Simulation summary

[GGA-PBEsol] BiMn2SbO6 (space group R3), +2.25% biaxial strain in the (0001) plane: total magnetic moment per atom = 0.80 μB/atom
[PBE+U] EuAuAl (space group Pnma): total magnetic moment per atom = 2.39 μB/atom
[DFT-LDA] chromium antimony trisulfide (CrSbS₃), 2D sheet, both in-plane lattice constants changed by -2.4%: total magnetic moment per atom = 0.57 μB/atom
[GGA-PBE] CrFeAs2 (space group P-3m1), +1.5% biaxial strain in the (0001) plane: total magnetic moment per atom = 0.62 μB/atom
[GGA-PBE] CaNiSb (space group I4₁md): total magnetic moment per atom = 0.00 μB/atom
[GGA-PBEsol] TiNiAl2 (space group Fm-3m), at 4.5 GPa (remark: doubtful): total magnetic moment per atom = 0.04 μB/atom
[PBE0@PBE] Na4RuIrO6 (space group C2), at 2 GPa: total magnetic moment per atom = 0.25 μB/atom
[GGA-PBE] Ti₁₀NiAl₄Sb (space group I422): total magnetic moment per atom = 0.00 μB/atom
[r²SCAN] Na2BaV4O12 (space group P4/mmm): total magnetic moment per atom = 0.00 μB/atom
[WC] PdNi2 (space group I4/mmm), spins ferromagnetic: total magnetic moment per atom = 0.54 μB/atom
[LAK] NiCoO2 (space group R-3m), on the lattice of PtCoO2: total magnetic moment per atom = 1.25 μB/atom
[GGA-PBE] K₂OsF₅Br (space group I4mm): total magnetic moment per atom = 0.22 μB/atom
[RPBE] NaRuO₂ (space group R3̄m), under uniaxial strain of -4.5% in the [0001] direction, other dimensions fixed: total magnetic moment per atom = 0.25 μB/atom
[GGA-PBEsol] BaMnSb2 (space group I4/mmm), at 3 GPa: total magnetic moment per atom = 0.00 μB/atom
[GGA-PBEsol] VMoSeTe3, sheet: total magnetic moment per atom = 0.15 μB/atom
[r²SCAN] RuIrCo₂ (space group C2/m): total magnetic moment per atom = 1.34 μB/atom
[DFT-LDA] CaCoNiAs₂ (space group I4̄m2), biaxial ε∥ = +2%, (110) plane: total magnetic moment per atom = 0.11 μB/atom
[WC] Co₇Ni (space group Pmm2): total magnetic moment per atom = 1.48 μB/atom
[SCAN] WTi₂VO₈ (space group Pmmm), uniaxially strained by -1.5% along [100]: total magnetic moment per atom = 0.17 μB/atom
[r²SCAN] VNO5 (space group P4/n): total magnetic moment per atom = 0.00 μB/atom
[DFT-LDA] Mn₂ZrTiO₆ (space group R3), biaxial ε∥ = +0.75%, (0001) plane: total magnetic moment per atom = 0.00 μB/atom
[GGA-PBEsol] NiPt (space group R3̄m): total magnetic moment per atom = 0.48 μB/atom; vs experimental value: NiPt (disordered, Fm-3m): saturation moment per atom 0.25 μB (disordered, vibrating sample magnetometer)
[SCAN] L11 CoPt (space group R-3m): total magnetic moment per atom = 1.10 μB/atom; vs experimental value: CoPt (P4/mmm): net moment 1.2 μB/atom
[GGA-PBE] CrB-type NdGa, biaxial ε∥ = +1%, (010) plane: total magnetic moment per atom = 1.80 μB/atom
[HSE03] rhombohedral FeF3 (space group R-3c): total magnetic moment per atom = 0.00 μB/atom
[GGA-PBE] Sc₉V₄Fe (space group P6₃/mmc): total magnetic moment per atom = 0.01 μB/atom
[GGA-PBE] IrFeCTe (space group Pmn21): total magnetic moment per atom = 0.00 μB/atom
[GGA-PBEsol] FeCoPdNi (space group Pmmm), biaxial ε∥ = -3%, (100) plane: total magnetic moment per atom = 1.38 μB/atom; vs experimental value: unstrained Fe0.25Co0.25Ni0.25Pd0.25 (alloy, Fm-3m): saturation moment per atom 1.478 μB (magnetization isotherm at 50 K)
[GGA-PBEsol] L11 NiCu (space group R3̄m) (remark: doubtful): total magnetic moment per atom = 0.09 μB/atom
[DFT-LDA] CoAgCu₂ (space group Cmmm): total magnetic moment per atom = 0.37 μB/atom
[r²SCAN] SrMn₂Sn₂O₇ (space group Cmcm): total magnetic moment per atom = 0.00 μB/atom
[GGA-PBE] YCr₂Fe₄Ge₆ (space group Cmcm): total magnetic moment per atom = 0.69 μB/atom